Simulation summary

| formula | symmetry | case | method | result | lab value |
|---|---|---|---|---|---|
| LaGd15Cu16O48 | R32 | - | HSE06 | calculated energy gap 2.05 eV | - |
| Sr2(O2)F2 | C2/m | - | HSE06 | calculated lowest direct bandgap 5.31 eV; bandgap calculated with spin–orbit coupling (SOC) 5.01 eV | - |
| Pb6Se5 | C2/m | - | r2SCAN+rVV10 | volume 29.9 Å³ per atom | - |
| Na4AgCl5 | Immm | - | DD-RSH-CAM with spin-orbit coupling | calculated DD-RSH-CAM direct–fundamental gap difference Eg,dir − Eg 0.44 eV | - |
| CaScH5 | C2/c | (111)-oriented surface | r2SCAN | E_vac − E_CBM (semilocal DFT) 3.64 eV; semilocal IP 5.10 eV | - |
| MgZnO2 | R-3m | - | HSE06 | calculated lowest direct bandgap 4.91 eV | MgZnO2 (alloy, P63mc): band gap 4.5 eV (film) |
| PaSbO5 | C2/c | - | r2SCAN | calculated lowest direct bandgap 3.32 eV | - |
| MgSiAsP | Cc | (010)-oriented surface, slab: large | the study of adsorption in HSE06+D4 (starting from r2SCAN's structures) | adsorption energy E_ads of CO calculated using HSE06 with the D4 dispersion correction -0.61 eV | - |